We ran r2SCAN meta-GGA on γ-magnesium orthogermanate (remark: without LO-TO splitting) and found that its highest phonon wavenumber at q = 0 (without LO–TO splitting) is 771 cm⁻¹. Measurements on it find a highest zone-centre phonon of 777 cm⁻¹ (powder, Raman).